Computed values

According to r2SCANh, LiLu5Ti2O12 [P-1] has a V/N of 11.4 Å3/atom.
At the r2SCAN+rVV10 level, ordered RbAlSe1.5S0.5 [P1] shows a V/N of 30.0 Å3/atom.
According to PBE, CrB-type ThCo has a V/N of 20.7 Å3/atom. Experiment gives ThCo (Cmcm) a volume of 21.16 Å³/atom (diffraction).
According to r2SCAN+U+rVV10, K3MoCl5 [Cmcm] has a V/N of 26.7 Å3/atom.